a learned potential, which relaxed it where DFT didn't run on RbFeSn2O6 (R3m) finished: volume of the structure optimised with an ML potential alone = 15.67 Å^3/atom, E_form (relaxed and evaluated with an ML potential) = -1.837 eV per atom, E_hull (ML potential only, no DFT relaxation) = 81 meV atom⁻¹
PBEsol run on Rb4Pb3P4S15 (P1) finished: heat of formation = -0.66 eV per atom
a learned potential, which relaxed it where DFT didn't run on Li2OsO4 (I41md) finished: volume of the structure optimised with an ML potential alone = 9.22 Å^3/atom, E_form (relaxed and evaluated with an ML potential) = -1.540 eV per atom, E_hull (ML potential only, no DFT relaxation) = 32 meV atom⁻¹
r2SCAN run on PbBeGeO4 (Cm) finished: shear modulus = 29.9 GPa, E-modulus = 80 GPa
r²SCAN+U run on LiFe2SbO6 (Fdd2) finished: density = 5.16 g/cm^3, signed distance to the hull of all other phases (positive above) = 145 meV atom⁻¹
r²SCAN+rVV10 run on lanthanum diiodide (LaI2) (F-43m) finished: cell volume per atom = 41.1 Å^3/atom; vs lab value: LaI2 (I4/mmm): volume 35.81 Å³/atom (diffraction)
r2SCAN run on MgNi3 (Pm-3m) finished: magnetic moment per atom = 0.35 μB per atom
r2SCAN run on LaFe4As2 (P42/mnm) finished: cell volume per atom = 16.3 Å^3/atom
GW (G0W0 from r²SCAN) run on alpha-platinum dioxide (P-3m1), start: r²SCAN finished: theoretical E_gap = 2.77 eV; vs lab value: PtO2 (P-3m1): band gap 1.3 eV (film, optical)
r2SCAN run on RhAsO4 (I41md) finished: cell volume per atom = 10.0 Å^3/atom
PBE run on YCuSi (P-62m) finished: heat of formation = -0.62 eV per atom
r2SCAN run on NaSi2O4(OH)·H2O (Fdd2) finished: cell volume per atom = 10.8 Å^3/atom; vs lab value: volume 10.89 Å³/atom (diffraction)
r²SCAN+U with spin-orbit coupling run on MoF3 (R-3c) finished: angle of spin canting = 6.49 degrees, canting-induced net magnetic moment per magnetic atom = 0.325 μ_B
PBE run on LiSrAs (P63/mmc) finished: cell volume per atom = 24.0 Å^3/atom; vs lab value: LiSrAs (Pnma): volume 23.13 Å³/atom (295 K, diffraction)
derived from the RPA on formation and cohesion (on PBEsol's orbitals) run on monoclinic gallium(III) sulfide (Cc) finished: formation energy per sulfur atom in the random phase approximation = -1.37 eV
r²SCAN+rVV10 run on Nb4SiTe4 (I4/mmm) finished: theoretical E_gap = 0.00 eV
r²SCAN+rVV10 run on Pd3S4Cl2 (C2/m) finished: cell volume per atom = 20.2 Å^3/atom
r²SCAN+U run on CoMoO(PO4) (Pnnm) finished: current spin polarization along the optimal direction = 0.0 %, maximal altermagnetic spin-splitting energy = 0.00 eV, average altermagnetic spin splitting = 0.000 eV, stabilization energy of the best altermagnetic state over the best non-altermagnetic state = -162.6 meV per magnetic atom
HSE06 run on La4O4Se3 (Amm2) finished: cell volume per atom = 21.0 Å^3/atom; vs lab value: volume 21.19 Å³/atom (diffraction)
r²SCAN+rVV10 run on Li2C12IBr (P1) finished: heat of formation = -0.36 eV per atom
r2SCAN run on rubidium lead fluoride (RbPbF3) (P213) finished: theoretical E_gap = 4.66 eV
r²SCAN+rVV10 run on potassium tritelluride (K2Te3) (Cmc21) (remark: the crystal is unstable) finished: negative of the reaction energy for O2 uptake = 3.94 eV per molecule
r²SCAN+U run on K5Co3O8 (P1) finished: magnetic moment per atom = 0.00 μB per atom
r2SCAN run on BaAgSn (P-6m2) finished: cell volume per atom = 31.0 Å^3/atom
r2SCAN run on CsNaCrO4 (P3) finished: heat of formation = -2.10 eV per atom
r2SCAN run on inverse Heusler Mn2NiGa (F-43m) finished: maximum on-site magnetic moment = 3.69 μ_B, magnetisation μ0M = 0.09 T, magnitude of the spin polarization at the Fermi level = 2 %, energy of the lowest non-ferromagnetic order relative to the ferromagnetic state = -170 meV per magnetic atom
r²SCAN+rVV10 run on RbAu3S2 (Cmcm) finished: theoretical minimum direct band gap = 2.55 eV
r2SCAN run on BaZnP2O7 (C2) finished: r2SCAN high-frequency relative permittivity = 2.67
r2SCAN run on Zr3Al3C5 (R3m) finished: cell volume per atom = 12.4 Å^3/atom
r2SCAN run on Li2PtAl (Fm-3m) finished: cell volume per atom = 13.0 Å^3/atom; vs lab value: Li2PtAl (F-43m): volume 13.47 Å³/atom (diffraction)
r2SCAN run on Mn2Fe2Se5 (Cm) finished: magnetic moment per atom = 0.00 μB per atom
r2SCAN run on Rb2SnTa2O7 (Fmm2) finished: cell volume per atom = 15.3 Å^3/atom